compound	space group	system	functional	remark	result	experimental value
Rh3Cu	Pm-3m, No. 221	-	PET-MAD-S 1.6 (machine-learned potential)	-	bulk elastic modulus 217 GPa	-
Si4CGe3	Amm2, No. 38	phosphorus-on-germanium substitution (site 2 of 2), 1 of 12 replaced	PET-MAD-S 1.6 (machine-learned potential)	-	substitutional energy -0.6 eV	-
ordered Si0.25Ge0.75O2	P2, No. 3	-	PBEsol	-	formation energy -2.0 eV/atom	-
CoF2	P42/mnm	Ni substituting for Co, 1 in 8	PBEsol	-	a 4.651 Å; lattice parameter c 3.149 Å; ⟨d⟩ from the doped site to its 6 NNs 2.007 Å; ΔV/V (per-atom volumes) -0.598 %	-
Ga2MgGeN4	I-4, No. 82	scandium-on-gallium substitution (site 2 of 2), 1 of 10 replaced	vdW-DF-cx	doubtful: it includes the strain energy of another functional's geometry	substitutional energy -2.1 eV	-
SiO2 (silicon(IV) oxide)	-	(001) slab, ~9 Å thick	PBE	-	CBM depth below vacuum 4.3 eV	-
ordered Cd0.5Zn0.5S	-	(11-20) slab, slab thickness of about 8 Å, indexed in the ordered cell, S atoms nearest the surface replaced with Se	HSE06@PBE	-	CBM depth below vacuum 3.6 eV	-
ordered PbS0.8Te0.2(110) surface	I4/m, No. 87	film thickness 20.1 Å	PBEsol	-	CBM depth below vacuum 3.7 eV	-
KMo3Se3	P63/m	P substituting for Se, 1 in 12	r²SCAN	doubtful	substitutional energy 0.7 eV	-
B2 ZnAu(110) surface	Pm-3m, No. 221	film thickness 9.0 Å	WC	doubtful: it includes the strain energy of another functional's geometry	γ_surf 1.1 J/m2	-
PbCdSeTe	R3m	neutral Li interstitial, 28-atom cell	SCAN	-	calculated largest gap near E_F 0.234 eV; calculated energy of the lowest unoccupied state relative to the highest occupied state 0.000 eV	-
In2Si2O7 (indium pyrosilicate)	C2/m, No. 12	(110) surface, film thickness 10.4 Å	MACE-MPA-0+D3(BJ) (machine-learned potential)	-	γ_surf 1.0 J/m2	-
PtPd5La9	P1, No. 1	-	r²SCAN	-	mass density 7.785 g cm⁻³; mean nearest-neighbour distance 3.004 Å; a 7.807 Å; lattice parameter b 7.858 Å; lattice parameter c 7.877 Å; average nearest-neighbor distance around Pt (CN = 9) 3.135 Å	-
β-gallium monoselenide	-	bismuth-on-selenium substitution, 25% Bi-doped, under -0.8% (0001) epitaxial strain	PBE+D3(BJ)	-	a 3.737 Å; lattice parameter c 16.77 Å; ⟨d⟩ from the doped site to its 3 NNs 2.806 Å; ΔV/V (per-atom volumes) 4.371 %	-
cubic aluminium arsenide(110) surface	-	film thickness 8.1 Å	PBEsol	-	CBM depth below vacuum 4.3 eV	AlAs (F-43m): electron affinity 3.5 eV (approximate value)
CuAl	R-3m, No. 166	silver-on-copper substitution, 1 of 16 replaced	LDA	-	a 2.741 Å; lattice parameter c 12.11 Å; ⟨d⟩ from the doped site to its 12 NNs 2.705 Å; ΔV/V (per-atom volumes) 1.424 %	-
NiZrSi2(100) surface	Pmn2_1, No. 31	film thickness 5.8 Å	PBE	-	N(E) within ~0.2 eV of E_F 0.636 states/eV per atom	-
NaBiSe2	R3m	-	HSE06@PBE	-	calculated minimum direct band gap 2.090 eV	-
ordered MoS1.5Te0.5	P3m1, No. 156	neutral tellurium vacancy, 24-site supercell	LDA	-	calculated energy of the lowest unoccupied state relative to the highest occupied state 0.072 eV	-
2H-WSSe	-	nanosheet, layer count 1	LDA	doubtful	ionization potential 5.1 eV	-
ordered PbSi1.25Ge0.75	P3m1, No. 156	-	PET-OMat-S (machine-learned potential)	-	Γ-point frequency of the computational cell's topmost phonon branch 337.2 cm⁻¹; excess enthalpy over a mechanical mixture of P-6m2 PbGe2 and P-6m2 PbSi2 18.64 meV per atom	-
Ti2HfBa3O9	Pmm2, No. 25	neutral hafnium-on-barium antisite (site 2 of 2), 30-site supercell	HSE06	-	calculated largest gap near E_F 3.081 eV; calculated energy of the lowest unoccupied state relative to the highest occupied state 0.741 eV; cell spin magnetic moment 2 μ_B; highest spin magnetic moment among all atomic sites 0.325 μ_B	-
Ge7Si5	R3, No. 146	phosphorus-on-silicon substitution (site 1 of 5), 1 of 10 replaced	revTPSS	doubtful: it includes the strain energy of another functional's geometry	substitutional energy 0.4 eV	-
Mg3SiGe2N3P3	P31m, No. 157	-	r²SCAN	-	average electronic part of the relative permittivity 6.937; zero-frequency electronic refractive index (directional average) 2.634	-
ordered Mg0.5Cd0.5Te0.25Se0.75	C2, No. 5	-	revTPSS	doubtful: it includes the strain energy of another functional's geometry	excess enthalpy over a mechanical mixture of I-42d MgCdTe2 and I-42d MgCdSe2 7.891 meV per atom	-
wurtzite ZnS	P63mc	(11-20) surface, 5.8 Å film	LDA	doubtful: it includes the strain energy of another functional's geometry	γ_surf 0.6 J/m2	-
PbSc2	-	(10-10) slab, around 9 angstroms thick, outermost scandium swapped out for yttrium	PBEsol	-	calculated bandgap energy 0.0 eV	-
WGeSi	I4mm	-	PBEsol	without LO-TO splitting	highest-frequency Γ mode without LO–TO splitting 370 cm⁻¹	-
B1 hafnium(III) nitride(001) surface	-	film thickness 11.2 Å	PBE	doubtful: it includes the strain energy of another functional's geometry	γ_surf 1.4 J/m2	-
orthorhombic perovskite calcium manganese oxide(100) surface	-	film thickness 10.7 Å	PBE	not the ground state	γ_surf 0.9 J/m2	-
ceria (ceric oxide)	-	(111) surface, film thickness 9.5 Å	PBE+D3(BJ)	-	calculated bandgap energy 1.8 eV	bulk CeO2 (Fm-3m): optical gap 3.25 eV (from O 2p to Ce 4f states, at an unstated temperature, by diffuse reflectance)
ordered Sn0.5Ge0.5Se0.25Te0.75(010) surface	Cm, No. 8	film thickness 8.6 Å	RPBE	-	CBM depth below vacuum 3.7 eV	-